When Ag2B2Te3Se (C2) is calculated with HSE06, the highest zone-center phonon frequency of the computed cell is 567.8 1/cm.
When CsPbBr3 (Cmcm) (+2.4% biaxial strain in the (010) plane) is calculated with PBEsol, the strain energy per atom is 2.699 meV atom⁻¹ and the average in-plane stress (tensile positive) is 0.501 GPa.
When Cu2ZrAs2 (P-3m1) is calculated with HSE12s, the average volume per atom is 17.3 Å³ per atom.
When Cu2SiSeTe2 (Cmc21) is calculated with PBEsol, the computed direct gap Eg,dir is 0.450 eV.
We ran r²SCAN+D3(BJ) on MgGeP2 (I-42d) (+1.6% uniaxial strain along [001]) and found that its static relative permittivity is 10.5.
We ran PET-OMAD-S (machine-learned potential) on ScZr2Al (P4/mmm) and found that its heat of formation is -0.21 eV atom⁻¹.
We ran PBEsol on NaGaAsH (P3m1) (remark: without LO-TO splitting) and found that its ω_max(Γ) is 1515 1/cm.
We ran PET-OMAD-S (machine-learned potential) on WPdSi2 (P4/mmm) (remark: without LO-TO splitting) and found that its ω_max(Γ) is 331 1/cm.
When CaPdPtGa2 (I-4m2) is calculated with PBEsol, the ρ(300 K) is 18.8 μΩ cm.
We ran LDA on Sr4SnPbO8 (C2/m) and found that its conduction-band effective mass is 0.50 mₑ.
We ran optB88-vdW on Cs2TiBr4Cl2 (I4/mmm) and found that its average volume per atom is 32.8 Å³ per atom.
When Mg3Hf2TiIr3Al3 (Imm2) is calculated with GW (G0W0@PBE), the computed band gap is 1.43 eV.
When BaPd (P6_3/mmc) is calculated with r2SCAN (remark: without LO-TO splitting), the ω_max(Γ) is 156 1/cm.
When Au3Cu (Pmm2) is calculated with r2SCAN, the mass density is 16.71 g/cm^3, the average distance from each atom to its closest neighbor is 2.782 Å, the cell parameter a is 2.930 Å, the cell parameter along the b axis is 4.632 Å, the c-axis lattice parameter is 4.793 Å and the average distance from the Cu site to its 12 nearest neighbors is 2.840 Å.
We ran PBEsol on NaIrF6 (R-3m) and found that its near-Fermi-level density of states (DOS, window half-width ≈ 0.2 eV) is 0.837 states/eV per atom, its spin polarization near the Fermi level is -99.99 % and its largest atomic spin magnetic moment is 0.984 μB.
When Sr2Pd2Ag (Immm) (+2.25% shear strain between [010] and [100]) is calculated with MACE-MPA-0 (machine-learned potential) (remark: without LO-TO splitting), the ω_max(Γ) is 146 1/cm.
When TaVSi2As2 (P4mm) is calculated with PBEsol, the heat of formation is -0.55 eV atom⁻¹.
We ran r2SCAN on CdHfN2 (I-42d) (on the lattice of ZnHfN2) (remark: without LO-TO splitting) and found that its ω_max(Γ) is 860 1/cm.
When CuO (P4_2/mmc) (+4.5% biaxial strain in the (100) plane) is calculated with r2SCAN, the average volume per atom is 11.3 Å³ per atom. Experiment gives unstrained CuO (C2/c) a volume of 10.13 Å³/atom (diffraction).
We ran r2SCAN on Cd2SnSiAs4 (I-4) (remark: doubtful: two programs disagree under PBEsol) and found that its formation energy referenced to the I-42d phases of CdSiAs2 and CdSnAs2 is 2.732 meV atom⁻¹.
When In3GaAs3Sb (Pm) is calculated with SOGGA11, the average volume per atom is 29.0 Å³ per atom.
We ran HSE06 on MgCdSi2Sb3As (P1) and found that its average volume per atom is 28.4 Å³ per atom.
When wurtzite GaAs (P6_3mc) (+1.5% biaxial strain in the (11-20) plane) is calculated with HSE06, the computed direct gap Eg,dir is 0.967 eV, the strain energy per atom is 5.080 meV atom⁻¹ and the average in-plane stress (tensile positive) is 2.322 GPa. Experiment gives unstrained GaAs (F-43m) a band gap of 1.42 eV (300 K, bulk).
When CsGaS2 (R-3m) is calculated with r²SCAN+rVV10, the average volume per atom is 23.5 Å³ per atom. In experiments on CsGaS2 (C2/c), the volume is 30.83 Å³/atom (diffraction).
When TaAu (Pmma) is calculated with r2SCAN, the heat of formation is -0.02 eV atom⁻¹.
When TiAs2 (P6_422) is calculated with PBEsol, the mass density is 6.850 g/cm^3, the average distance from each atom to its closest neighbor is 2.661 Å, the cell parameter a is 4.968 Å, the c-axis lattice parameter is 6.726 Å and the average distance from the Ti site to its 10 nearest neighbors is 2.786 Å.
We ran TM on ScNi4Cu (F-43m) and found that its computed band gap is 0.00 eV.
When Nb2V2C3 (R3m) is calculated with r2SCAN, the ρ(300 K) is 85.9 μΩ cm.
We ran PET-MAD-S 1.6 (machine-learned potential) on Ga3BP3Sb (Amm2) and found that its heat of formation is -0.29 eV atom⁻¹.
When Sr2Ca2Sb2S (I4/mmm) is calculated with r2SCAN, the mh* (harmonic average over directions) is 0.407 mₑ.
When BeCdSe2 (P-4m2) (+0.5% biaxial strain in the (001) plane) is calculated with r²SCAN+D3(BJ), the strain energy per atom is 0.252 meV atom⁻¹ and the average in-plane stress (tensile positive) is 0.399 GPa.
We ran r²SCAN+D4 on KAg2PSe4 (I-42m) and found that its heat of formation is -0.46 eV atom⁻¹.